Task: estimate the r2SCAN+D3(BJ) result for SrO3 (space group Aea2).
Answer: mean electron mass 1.22 electron masses

Q: What does PET-OMat-S (machine-learned potential) give for a neutral iron-on-platinum antisite defect (next to 2 Fe, 7 Pd and 3 Pt) in Fe2Pt5Pd5 (space group C2/m) (36-atom cell, from the pure elements)?
A: The defect formation energy is -0.1 eV.

Q: What does DFT-r2SCAN give for the (001) SnGeO4 surface (space group C2/m) (7.4 Å film)?
A: The surface energy is 0.6 J/m².

Q: What does DFT-r2SCAN give for a neutral silicon-on-carbon antisite defect (site 1 of 2) in Si6C (space group R3m) (42-atom cell)?
A: The mean outward shift of the defect site's first shell of neighbours is 0.289 Å and the largest shift of a host atom is 0.329 Å.

Task: estimate the DFT-HSE06 result for Ba5BiSbO2 (space group Cm).
Answer: energy of mixing from Ba5Bi2O2 and Ba5Sb2O2 in the C2/m structure 0.485 meV/atom

Q: What does PET-MAD-S 1.6 (machine-learned potential) give for a neutral scandium monovacancy in ScHf4N4 (space group I4/m) (36-atom cell, from the pure elements)?
A: The defect formation energy is 3.2 eV.

Q: What does DFT-r2SCAN give for the (010) surface of YbPtGe (space group Pnma) (6.5 Å film)?
A: The surface energy is 1.4 J/m².

Q: What does DFT (LDA) give for the (0001) surface of Fe4Co3 (space group R-3m) (17.0 Å film)?
A: The net moment is 2.2 μB per atom.

Task: estimate the rev-vdW-DF2 result for the (0001) surface of Ru (space group R-3m) (10.7 Å film).
Answer: work function 5.2 eV
Experimentally, Ru (P63/mmc) has a work function of 5.4 eV ((0001) face).

Task: estimate the DFT-PBEsol result for the (311) Pd3Cu surface (space group Pm-3m) (11.5 Å film) (remark: doubtful).
Answer: density of states within about 0.2 eV of the Fermi level 1.093 states/eV per atom

Task: estimate the DFT-PBEsol result for the (10-10) Ag5Cu surface (space group P-3m1) (12.3 Å film).
Answer: calculated band gap 0.0 eV

Task: estimate the DFT-r2SCAN result for Ru3CuNiAl5 (space group Pm).
Answer: mean distance from Ni to its 14 nearest neighbours 2.713 Å and mean distance from Cu to its 14 nearest neighbours 2.748 Å

Task: estimate the MACE-MPA-0 (machine-learned potential) result for Ta3V3Pt2 (space group R32).
Answer: energy of formation -0.4 eV per atom

Q: What does DFT-PBEsol give for the neutral helium interstitial in Pd3SbO8 (space group R-3m) (24-atom cell, from the pure elements)?
A: The defect formation energy is 0.4 eV.

Q: What does SevenNet-0 (machine-learned potential) give for MnV5B8 (space group C2)?
A: The transverse speed of sound in a polycrystal is 4.268 km/s and the elastic Debye temperature is 700.6 K.

Task: estimate the SevenNet-l3i5 (machine-learned potential) result for the (11-20) In2Al2N3P surface (space group P3m1) (8.5 Å film).
Answer: surface energy 0.5 J/m²